According to GGA-PBEsol, PdPtSe<sub>2</sub>S<sub>2</sub> (P-1, no. 2) has a cell volume per atom of 21.0 Å3/atom.
According to MACE-MPA-0 (machine-learned potential), GaAl<sub>2</sub>InO<sub>6</sub> (Cm, no. 8) has a cell volume per atom of 11.0 Å3/atom.
At the GGA-PBEsol level, ZrN (P6<sub>3</sub>/mmc, no. 194) shows a cell volume per atom of 12.3 Å3/atom. In the lab, ZrN (Fm-3m) shows a volume of 11.99 Å³/atom (diffraction).
At the PET-OMAD-S (machine-learned potential) level, NaLiH<sub>4</sub>N<sub>2</sub> (Fdd2, no. 43) shows a cell volume per atom of 9.1 Å3/atom.
At the MACE-MPA-0 (machine-learned potential) level, Li<sub>4</sub>SO (P4/mmm, no. 123) shows a cell volume per atom of 12.0 Å3/atom.
According to PET-OMat-S+D3(BJ) (machine-learned potential), In<sub>3</sub>AlGa<sub>2</sub>N<sub>6</sub> (P31m, no. 157) has a cell volume per atom of 13.4 Å3/atom.
According to PET-OMat-S (machine-learned potential), LuNi<sub>2</sub>B<sub>2</sub>C (I4/mmm, no. 139) has a cell volume per atom of 10.5 Å3/atom.
At the vdW-DF-C09 level, perovskite KMgF3 (Pm-3m) shows a cell volume per atom of 12.9 Å3/atom. Experiment gives it a volume of 12.67 Å³/atom (diffraction).